Simulation summary

compound & space group & theory & volume [A^3/atom] & observed \\
\hline
Ta$_{4}$AmO$_{11}$ & P6$_{3}$22 & r2SCAN & 13 & - \\
Ga$_{4}$Ni$_{3}$La & P4/mmm & r2SCAN & 16 & - \\
Rb$_{4}$P$_{2}$S$_{6}$·6H$_{2}$O & P2$_{1}$/c & r2SCAN & 16 & - \\
Ir$_{9}$RhFe$_{2}$ & P4/mmm & r2SCAN & 14 & - \\
SnMgF$_{4}$ & C2/c & r2SCAN & 14 & - \\
Al$_{15}$Rh$_{7}$Ti$_{8}$ & Imm2 & r2SCAN & 15 & - \\
SnAuLaSr & F$\bar{4}$3m & r2SCAN & 30 & - \\
GeIrTe & P21/c & r2SCAN & 20 & - \\
RbZrCl5 & C2/c & r2SCAN+rVV10 & 29 & - \\
Sc$_{4}$Co$_{2}$IrCu & R$\bar{3}$m & r2SCAN & 16 & - \\
Sr$_{2}$CuO$_{5}$C & I4/m & r2SCAN+U & 13 & - \\
OsF5 & P21/c & r2SCAN+rVV10 & 13 & volume 14.18 Å³/atom (diffraction) \\
Ba3PN & Pmc21 & r2SCAN+rVV10 & 31 & - \\
C12H12FN5O3 & P-1 & r2SCAN+rVV10 & 9 & - \\
LaRaCl$_{4}$ & C2/c & r2SCAN+rVV10 & 31 & - \\
Ti$_{4}$ZrS$_{8}$ & R$\bar{3}$m & r2SCAN & 19 & - \\